DFT results

According to PBEsol, HgCd6PbSe8 (space group No. 6) ((001) in-plane biaxial strain of +0.5%) has an a-axis length of 7.557 angstrom, a unit-cell edge length b of 4.363 angstrom, a c lattice constant of 14.37 angstrom, a D_calc of 6.007 g/cm^3, a nearest-neighbor distance averaged over all atoms of 2.657 angstrom and a smallest first-neighbour distance of selenium of 2.633 angstrom. At the PBEsol level, rhombohedral Bi (space group R-3m) shows an a-axis length of 4.525 angstrom, a c lattice constant of 11.65 angstrom, a D_calc of 10.08 g/cm^3 and a nearest-neighbor distance averaged over all atoms of 3.080 angstrom. Experiment gives Bi (R-3m) a = 4.546, c = 11.862 Å (rhombohedral, 298 K) and a density of 9.78 g/cm³ (printed as specific gravity). According to PBE, tau-boride Al3Co20B6 has an a-axis length of 10.45 angstrom. According to PBEsol, SrFeNO2 (space group P4/mmm) (at 7.5 GPa) has an a-axis length of 3.865 angstrom, a c lattice constant of 3.518 angstrom, a D_calc of 5.988 g/cm^3, a nearest-neighbor distance averaged over all atoms of 1.999 angstrom, a smallest first-neighbour distance of oxygen of 1.932 angstrom and a maximum first-shell bond length around oxygen of 1.932 angstrom. According to PBEsol, ordered Ge0.75Si0.25O2 (space group No. 148) has an a-axis length of 6.523 angstrom, a c lattice constant of 8.167 angstrom, a D_calc of 6.190 g/cm^3, a nearest-neighbor distance averaged over all atoms of 1.848 angstrom, a smallest first-neighbour distance of germanium of 1.888 angstrom and a maximum first-shell bond length around germanium of 1.954 angstrom. At the PBE level, RbK3SeTe4 (space group No. 44) shows an a-axis length of 10.30 angstrom, a unit-cell edge length b of 10.37 angstrom, a c lattice constant of 14.63 angstrom, a D_calc of 3.367 g/cm^3, a nearest-neighbor distance averaged over all atoms of 3.084 angstrom and a smallest first-neighbour distance of rubidium of 3.535 angstrom. According to LDA, SnPb4S3Te2 (space group No. 107) ((001) in-plane biaxial strain of +3%) has an a-axis length of 4.430 angstrom, a c lattice constant of 29.99 angstrom, a D_calc of 7.331 g/cm^3, a nearest-neighbor distance averaged over all atoms of 2.897 angstrom, a smallest first-neighbour distance of lead of 2.840 angstrom and a maximum first-shell bond length around lead of 3.312 angstrom. According to PBEsol, ordered Hf0.25Zr0.25Ti0.5O2 (space group No. 6) has an a-axis length of 5.621 angstrom, a unit-cell edge length b of 3.354 angstrom, a c lattice constant of 7.197 angstrom, a D_calc of 6.433 g/cm^3, a nearest-neighbor distance averaged over all atoms of 1.970 angstrom and a conventional unit-cell parameter β of 110.1 deg. According to PBE, Ga2Co6Mn3Ge (space group No. 164) (-1.5% [11-20] uniaxial strain) has an a-axis length of 4.050 angstrom, a c lattice constant of 9.931 angstrom, a D_calc of 8.696 g/cm^3, a nearest-neighbor distance averaged over all atoms of 2.452 angstrom, a smallest first-neighbour distance of germanium of 2.451 angstrom and a maximum first-shell bond length around germanium of 2.477 angstrom. According to PBEsol, Ag3Li (space group No. 139) ((001) in-plane biaxial strain of +0.5%) has an a-axis length of 4.013 angstrom, a c lattice constant of 7.998 angstrom, a D_calc of 8.524 g/cm^3, a nearest-neighbor distance averaged over all atoms of 2.833 angstrom, a smallest first-neighbour distance of silver of 2.833 angstrom and a maximum first-shell bond length around silver of 2.837 angstrom. At the PBE+D3(BJ) level, WVS3Se (space group P3m1) (-0.8% biaxial strain in the (0001) plane) shows an a-axis length of 3.152 angstrom, a c lattice constant of 12.14 angstrom, a D_calc of 6.519 g/cm^3, a nearest-neighbor distance averaged over all atoms of 2.388 angstrom, a smallest first-neighbour distance of tungsten of 2.406 angstrom and a maximum first-shell bond length around tungsten of 2.408 angstrom. At the PBE+U level, Gd2Fe7P4 (space group Pmn21) shows an a-axis length of 3.725 angstrom, a unit-cell edge length b of 9.310 angstrom and a c lattice constant of 10.23 angstrom. At the PBE+U level, SnMnAs2O8 (space group No. 15) shows an a-axis length of 16.65 angstrom, a unit-cell edge length b of 5.414 angstrom, a c lattice constant of 8.369 angstrom and a conventional unit-cell parameter β of 114.9 deg. According to PBE, MnSe (space group No. 119) ((110) in-plane biaxial strain of -1.2%) has an a-axis length of 4.151 angstrom, a c lattice constant of 5.645 angstrom, a D_calc of 4.573 g/cm^3, a nearest-neighbor distance averaged over all atoms of 2.510 angstrom, a smallest first-neighbour distance of selenium of 2.510 angstrom and a maximum first-shell bond length around selenium of 2.510 angstrom. When unstrained MnSe (Fm-3m) is measured, the density is 5.45 g/cm³. At the r2SCAN level, orthorhombic TiLa2O5 shows an a-axis length of 11.03 angstrom, a unit-cell edge length b of 3.925 angstrom, a c lattice constant of 11.44 angstrom, a D_calc of 5.443 g/cm^3, a nearest-neighbor distance averaged over all atoms of 2.074 angstrom and a smallest first-neighbour distance of titanium of 1.785 angstrom. When it is measured, a = 10.97, b = 3.93, c = 11.37 Å (diffraction, on the paper's own axes) and the density is 5500 kg/m³. At the PBEsol level, GaCaLiAs2 (space group No. 156) shows an a-axis length of 4.158 angstrom, a c lattice constant of 6.948 angstrom, a D_calc of 4.256 g/cm^3, a nearest-neighbor distance averaged over all atoms of 2.564 angstrom, a smallest first-neighbour distance of calcium of 2.874 angstrom and a maximum first-shell bond length around calcium of 3.340 angstrom. According to PBEsol, RhCo (space group P3m1) has an a-axis length of 2.604 angstrom, a c lattice constant of 8.274 angstrom, a D_calc of 11.07 g/cm^3 and a nearest-neighbor distance averaged over all atoms of 2.486 angstrom. At the PBE level, CrMgAs (space group No. 62) shows an a-axis length of 6.931 angstrom, a unit-cell edge length b of 3.982 angstrom and a c lattice constant of 7.500 angstrom. According to PBEsol, a 2D sheet of WTaTe4 has an a-axis length of 3.555 angstrom, a unit-cell edge length b of 6.164 angstrom, a nearest-neighbor distance averaged over all atoms of 2.737 angstrom, a height difference Δz between the highest and lowest atoms of 3.822 angstrom, a smallest first-neighbour distance of tungsten of 2.723 angstrom and a maximum first-shell bond length around tungsten of 2.743 angstrom. According to PBEsol, CuCsCl3 (space group No. 20) has an a-axis length of 7.234 angstrom, a unit-cell edge length b of 12.00 angstrom, a c lattice constant of 11.86 angstrom, a D_calc of 3.907 g/cm^3, a nearest-neighbor distance averaged over all atoms of 2.486 angstrom and a smallest first-neighbour distance of chlorine of 2.208 angstrom. According to PBE, B2 RuAl (space group No. 221) has an a-axis length of 3.003 angstrom, a D_calc of 7.849 g/cm^3 and a nearest-neighbor distance averaged over all atoms of 2.601 angstrom. Measurements on it find a = 2.992 Å (diffraction) and a density of 7.87 g/cm³ (CsCl type (B2), theoretical density). At the PBEsol level, TiWSi2 (space group No. 166) shows an a-axis length of 3.501 angstrom, a c lattice constant of 17.73 angstrom, a D_calc of 7.621 g/cm^3 and a nearest-neighbor distance averaged over all atoms of 2.500 angstrom. According to PBE, PbNi6Y12 (space group No. 204) has an a-axis length of 9.743 angstrom. At the PBE level, TiNbCo4Al2 (space group P-4m2) (-1% biaxial strain in the (001) plane) shows an a-axis length of 3.529 angstrom, a c lattice constant of 8.195 angstrom, a D_calc of 7.005 g/cm^3, a nearest-neighbor distance averaged over all atoms of 2.495 angstrom, a smallest first-neighbour distance of cobalt of 2.495 angstrom and a maximum first-shell bond length around cobalt of 2.740 angstrom.